DFT results

According to HSE06, ordered Zr0.5Ti0.5O2 (P21/c) has a calculated smallest direct gap of 3.751 eV. Experimentally, Zr0.5Ti0.5O2 (alloy, Pbcn) has a band gap of 3.65 eV (diffuse reflectance at room temperature).

According to PET-OMat-S (machine-learned potential), Sn3Si5 (Cm) (-2.4% uniaxial strain along [100]) has a volume of 25 Å³ per atom.

At the GGA-PBE level, ordered Sn0.75Ge0.25O2 (R-3) shows a volume of 11 Å³ per atom.

According to GGA-PBEsol, the Co-Pt-Pd-Ni compound CoPtPdNi (Pm) (under biaxial strain of +1% in the (001) plane) has a volume of 13 Å³ per atom.